{"formula": "orthorhombic Fe2Mn5", "sg": "Immm, orthorhombic", "xc": "MACE-MPA-0 (machine-learned potential)", "atomic volume [Å^3/atom]": 11}
{"formula": "tetragonal titanium tritelluride (TiTe3)", "sg": "P4/mmm, tetragonal", "case": "-1% biaxial strain in the (110) plane", "xc": "PBEsol", "atomic volume [Å^3/atom]": 27}
{"formula": "LiGaS2", "sg": "Pmn21", "xc": "r2SCAN", "atomic volume [Å^3/atom]": 20, "observed": "LiGaS2 (Pna21): volume 19.90 Å³/atom (diffraction)"}
{"formula": "monoclinic Mn13Co2", "sg": "C2/m, monoclinic", "case": "at 2.5 GPa", "xc": "CHGNet 0.3.0 (machine-learned potential)", "atomic volume [Å^3/atom]": 11}
{"formula": "orthorhombic In2GaP2As", "sg": "Immm, orthorhombic", "case": "at 10 GPa", "xc": "PBEsol", "atomic volume [Å^3/atom]": 18}
{"formula": "hexagonal CeSn", "sg": "P63/mmc, hexagonal", "xc": "HSE06", "atomic volume [Å^3/atom]": 32}
{"formula": "tetragonal Gd3AlO", "sg": "P-4m2, tetragonal", "case": "at 6 GPa", "xc": "PBEsol", "atomic volume [Å^3/atom]": 20}
{"formula": "monoclinic InGaAl4Sb4P2", "sg": "Cm, monoclinic", "xc": "PET-OMAD-S (machine-learned potential)", "atomic volume [Å^3/atom]": 27}
{"formula": "tetragonal ordered K3Zn0.5Cd0.5H5", "sg": "I-42m, tetragonal", "case": "+1% biaxial strain in the (001) plane", "xc": "PBEsol", "atomic volume [Å^3/atom]": 18}
{"formula": "monoclinic VPd6Au2", "sg": "C2/m, monoclinic", "xc": "PBEsol", "atomic volume [Å^3/atom]": 15}
{"formula": "orthorhombic TaMoIr2Co4", "sg": "Amm2, orthorhombic", "xc": "PBEsol", "atomic volume [Å^3/atom]": 13}
{"formula": "triclinic ordered Ba2Sn0.75Ge0.25P2", "sg": "P1, triclinic", "xc": "PBEsol", "atomic volume [Å^3/atom]": 30}
{"formula": "Ni2InSn3", "sg": "Pn-3m", "xc": "r2SCAN+rVV10", "atomic volume [Å^3/atom]": 20}
{"formula": "orthorhombic germanium monoxide (GeO)", "sg": "Pmma, orthorhombic", "xc": "rev-vdW-DF2", "atomic volume [Å^3/atom]": 18}
{"formula": "orthorhombic Sc2HfNiCu2Al3", "sg": "Amm2, orthorhombic", "xc": "r2SCAN", "atomic volume [Å^3/atom]": 16}
{"formula": "orthorhombic PbCd2Se2Te", "sg": "Immm, orthorhombic", "xc": "PBEsol", "atomic volume [Å^3/atom]": 26}
{"formula": "tetragonal Fr2PdF5", "sg": "P4/mmm, tetragonal", "xc": "PBEsol", "atomic volume [Å^3/atom]": 23}
{"formula": "rhombohedral ordered Sc2Cd0.5Zn0.5Cu", "sg": "R-3m, rhombohedral", "xc": "r2SCAN+SOC", "atomic volume [Å^3/atom]": 19}
{"formula": "trigonal Be3Cd3SeTe5", "sg": "P3m1, trigonal", "xc": "HSE06", "atomic volume [Å^3/atom]": 27}
{"formula": "tetragonal Nb2Co2GaBi", "sg": "I-42d, tetragonal", "xc": "PBEsol", "atomic volume [Å^3/atom]": 17}
{"formula": "orthorhombic scandium oxyfluoride (ScOF)", "sg": "Pmmn, orthorhombic", "xc": "vdW-DF-cx", "atomic volume [Å^3/atom]": 12, "observed": "ScOF (P21/c): volume 11.46 Å³/atom (diffraction)"}
{"formula": "tetragonal Sc3HfAg4", "sg": "P4/mmm, tetragonal", "xc": "PET-OMat-S (machine-learned potential)", "atomic volume [Å^3/atom]": 20}
{"formula": "Er3Gd2Si3C", "sg": "P63/mcm", "xc": "PBE+U", "atomic volume [Å^3/atom]": 22}
{"formula": "cubic ordered GaAs0.75P0.25", "sg": "P-43m, cubic", "xc": "PET-OMAD-S (machine-learned potential)", "atomic volume [Å^3/atom]": 22}